Computed values

HfZr3O8 in C2/m, at 16 GPa | DFT-PBEsol | theoretical smallest valence-to-conduction band gap at the same k-point: 3.782 eV
ZnCd2Se2Te in No. 156 | GW (G0W0 from PBE) | theoretical smallest valence-to-conduction band gap at the same k-point: 1.026 eV
TaNbO5 in No. 31 | HSE06@PBE | theoretical smallest valence-to-conduction band gap at the same k-point: 4.799 eV
ordered W0.5Mo0.5Se0.25Te1.75 in No. 156, (0001) in-plane biaxial strain of -1% | HSE06@PBE | theoretical smallest valence-to-conduction band gap at the same k-point: 1.385 eV
cubic spinel Zn2SiO4 | AM05 | theoretical smallest valence-to-conduction band gap at the same k-point: 2.511 eV [expt.: Zn2SiO4 (willemite, R-3): band gap = 5.4 eV]
Pb2SnHfO6 in No. 160, -3% uniaxial strain parallel to [11-20] | HSE06@PBE (remark: doubtful: the step to a band edge, which was taken from another method's bands, may not hold here) | theoretical smallest valence-to-conduction band gap at the same k-point: 4.430 eV
ordered Ge0.25Sn0.25Si0.5O2 in No. 143 | HSE06@PBE | theoretical smallest valence-to-conduction band gap at the same k-point: 4.583 eV
Bi2STe2 in No. 160, P = 1.5 GPa | HSE06@PBE | theoretical smallest valence-to-conduction band gap at the same k-point: 0.858 eV [expt.: Bi2STe2 (R-3m) at ambient pressure: band gap = 0.22 eV (polycrystal, from the Seebeck coefficient against temperature)]
Y2CdP2Br2 in No. 160, (0001) in-plane biaxial strain of -0.75% | TPSS | theoretical smallest valence-to-conduction band gap at the same k-point: 0.569 eV
Na3LiS4 in P3m1, -1% biaxial strain in the (0001) plane | SCAN | theoretical smallest valence-to-conduction band gap at the same k-point: 1.579 eV
Mg2HgSeTe2 in No. 156, using the Cd2HgSeTe2 cell parameters | PBE+D3(BJ) | theoretical smallest valence-to-conduction band gap at the same k-point: 0.630 eV
ordered Sn1.5GeSi0.5N4 in No. 6, +1.5% uniaxial strain parallel to [100] | HSE06@PBE | theoretical smallest valence-to-conduction band gap at the same k-point: 1.996 eV
InGaN2 in P3m1 | GW (G0W0 from LDA) | theoretical smallest valence-to-conduction band gap at the same k-point: 0.820 eV [expt.: In0.5Ga0.5N (alloy, wurtzite, P63mc): band gap = 1.75 eV (film, 295 K, optical absorption)]
GeZrO4 in Cmmm, +1% uniaxial strain along [010] | GW (G0W0 from LDA) | theoretical smallest valence-to-conduction band gap at the same k-point: 3.123 eV
InGaAl2N4 in P3m1, +1% uniaxial strain along [1-100] | HSE06@PBE | theoretical smallest valence-to-conduction band gap at the same k-point: 2.386 eV
smithsonite (ZnCO3) in No. 167, (0001) in-plane biaxial strain of +1.6% | DFT-r2SCAN | theoretical smallest valence-to-conduction band gap at the same k-point: 5.318 eV